First-principles data

## FeLiN in P63mc
PBE results
remark: doubtful: the k-points may have missed a band edge, or a crossing of bands
computed band gap: 0.16 eV

## Mg3Zn in P63/mmc, at the lattice parameters of ZnPb3
PBEsol results
computed band gap: 0.00 eV

## InGaAl2O6 in R3, +3% uniaxial strain along [11-20], other dimensions held
HSE06@PBE results
computed band gap: 4.46 eV

## In4N5Y in I4/m, (001)-plane biaxial strain: +1.5%, cell clamped out of plane
PBEsol results
computed band gap: 0.36 eV

## rock-salt YBi in Fm-3m
RPBE results
computed band gap: 0.00 eV
measured: band gap = 0 eV (metallic, no gap)

## GeO4Pb in I41md, at the lattice parameters of PbSiO4
PBEsol results
computed band gap: 0.20 eV

## BiLiS2 in P3m1, P = 6 GPa
PBE results
computed band gap: 0.63 eV

## AsPb2S6Sc in Fm-3m
PBEsol results
computed band gap: 0.00 eV

## rock-salt zinc sulfide in Fm-3m
rev-vdW-DF2 results
computed band gap: 0.00 eV
measured: ZnS (zincblende, F-43m): band gap = 3.68 eV (300 K)

## Ge2O8SiZr in Cmmm
HSE06@PBE results
computed band gap: 4.04 eV

## PbSiO4 in I-4
PBE results
computed band gap: 1.92 eV

## MoS2Se6W3 in P3m1
LDA results
computed band gap: 0.58 eV

## MgO2Pb in P4mm
HSE06@PBE results
computed band gap: 2.67 eV

## rock-salt indium nitride
rSCAN results
computed band gap: 0.48 eV
measured: InN (P63mc): band gap = 0.69 eV

## ZrNbRu2Si2 in Pm
r2SCAN results
computed band gap: 0.00 eV

## Se3TeW2 in P3m1, ordered P3m1 structure with 6% unlike-atom pairs
HSE06 results
computed band gap: 1.19 eV

## In3Ga4AlSe8 in P3m1, +1% uniaxial strain along [1-100]
PBE+D3(BJ) results
computed band gap: 0.54 eV

## Li2NbO6Ta in R-3, uniaxially strained by +1.5% along [1-100]
HSE06@PBE results
computed band gap: 4.70 eV

## Ru3NiSi4 in Pm, -1.2% biaxial strain in the (100) plane
r2SCAN+rVV10 results
computed band gap: 0.00 eV

## cubic perovskite cesium cadmium fluoride in Pm-3m, uniaxial [110] strain of +2%, laterally clamped
PBE0@PBE results
computed band gap: 6.09 eV

## AsFe2IZr2 in R3m
PBEsol results
computed band gap: 0.50 eV

## Al3GaN4 in P-43m, P = 4 GPa
HSE06 results
computed band gap: 4.66 eV
measured: Al0.75Ga0.25N (alloy, wurtzite, P63mc): band gap = 5.25 eV (film, 300 K, deep-UV photoluminescence)

## Hg2Pt in P4/mmm, uniaxially strained by +3% along [110]
r2SCAN results
computed band gap: 0.00 eV

## Cd2MgTe3 in I-4m2
PBEsol results
computed band gap: 0.99 eV